DFT results

Compound & Space group & Case & Theory & Remark & Result & lab value \\
\hline
Bi3 I1 O2 S2(114) surface & I4mm & - & r2SCAN+D4 & - & surface energy γ 0.5 J/m2 & - \\
Ir8B8I & C2/m & - & r2SCAN & - & elastic shear modulus 32 GPa; Young's modulus of elasticity 81 GPa & - \\
Cr2 Ge1 O5(001) surface & C2/c & - & r2SCAN & - & surface energy γ 1.8 J/m2 & - \\
Ba1 H7 Lu1 Sr1 & C2/c & - & HSE06 & - & calculated minimum direct band gap 3.00 eV & - \\
Ca2 Ge5 Ir3 & Ibam & - & r2SCAN & - & magnetic moment 0.0 μ_B/atom & - \\
Cr2AlB2 & Cmmm & - & r2SCAN & - & bulk modulus B 206 GPa & - \\
N2 Ti3 & C2/m & - & r2SCAN & - & formation energy from the elements -1.7 eV per atom & - \\
Al9 Ba6 Zn1 & P3m1 & - & r2SCAN & - & volume per atom 29 Å3/atom & - \\
K2 Mg6 Na1 O12 Rb1 Sn2 & C2/m & - & r2SCAN+rVV10 & - & volume per atom 12 Å3/atom & - \\
YCoAl & Pnma & - & PBEsol & - & volume per atom 17 Å3/atom & - \\
N6 Re3 Zr1 & P63/mcm & - & r2SCAN & - & elastic shear modulus 135 GPa; Young's modulus of elasticity 342 GPa & - \\
CaNi3B2 & P6/mmm & - & PBEsol & - & mass density 6.11 g/cm^3; formation energy ΔEcp relative to the most competing phases 17 meV/atom; DOS at EF 0.43 per eV per atom & - \\
Ag2 Cd1 O4 Si1 & Pmn21 & - & r2SCAN+rVV10 & - & volume per atom 14 Å3/atom & - \\
defect chalcopyrite ZnIn2Se4(110) surface & - & - & r2SCAN+rVV10 & may be polar & surface energy γ 0.7 J/m2 & - \\
Ag1 Br2 Cl2 Y1 & Cmmm & Ca at the Y position (CaY) & the study of a defect (r2SCAN, along one configuration coordinate) & - & defect emission linewidth (FWHM) at T = 300 K 0.45 eV; HR factor of the defect 20.6 & - \\
Cl1 Nb1 S4 Se1 W2 & R3m & - & r2SCAN+rVV10 & - & mass density 6.85 g/cm^3; formation energy ΔEcp relative to the most competing phases 30 meV/atom; cohesive energy of the solid 5.47 eV per atom & - \\
TlCuMg23Cd7S32 & Cm & (111) surface & r2SCAN & - & surface energy γ 0.6 J/m2 & - \\
S2 Sn1 & R-3m & - & HSE06 & - & calculated bandgap 2.0 eV & S2 Sn1 (P-3m1): band gap = 2.29 eV (300 K, piezoreflectance) \\
B8 Mo4 Pt1 Ti3 & Pmmm & - & r2SCAN & - & calculated bandgap 0.0 eV & - \\
ZnTeO3 & Pnma & - & DD-r2SCANH with spin-orbit coupling & - & Eg^dir − Eg (DD-r2SCANH) 0.15 eV & - \\
Cd2 Hf2 Mn1 & I4/mmm & - & r2SCAN & - & mass density 10.68 g/cm^3; formation energy ΔEcp relative to the most competing phases 56 meV/atom; cohesive energy of the solid 3.68 eV per atom; DOS at EF 0.54 per eV per atom & - \\
ordered Mg0.25Zn0.75O & Pmn21 & - & r2SCAN & - & formation energy from the elements -1.9 eV per atom & - \\
Ge7Si8TeS32 & P2 & - & r2SCANh & - & volume per atom 24 Å3/atom & - \\
Al3 C3 Pr1 & P-6m2 & - & r2SCAN & - & elastic shear modulus 119 GPa; Young's modulus of elasticity 284 GPa & - \\
H1 Ru1 Zn3 & Imma & - & r2SCAN & - & bulk modulus B 146 GPa & - \\
In1 Os3 Sc4 & P4/mmm & - & r2SCAN & - & volume per atom 18 Å3/atom & - \\
Sn7Ge9O24 & R3 & - & DD-r2SCANH with spin-orbit coupling & - & Eg^dir − Eg (DD-r2SCANH) 0.45 eV & - \\
FeB-type ZrSi & - & - & r2SCAN & - & elastic shear modulus 99 GPa; Young's modulus of elasticity 243 GPa & - \\
Nb1 Sc1 Si1 & I4/mmm & - & r2SCAN & - & magnetic moment 0.0 μ_B/atom & - \\
C3 Sc2 Y2 & I213 & - & r2SCAN+rVV10 & - & bulk modulus B 79 GPa & - \\
B2 In1 O6 Tl1 & R32 & N at the O position (NO) & r2SCAN, against HSE06's band edges & - & donor level below the CBM 2.70 eV; acceptor energy level EA measured from the top of the valence band 2.18 eV; depth of the deepest energy level introduced by nitrogen 0.80 eV & - \\
Li1 N2 U1 & I41/amd & - & r2SCAN & - & volume per atom 13 Å3/atom & volume = 13.31 Å³/atom (diffraction) \\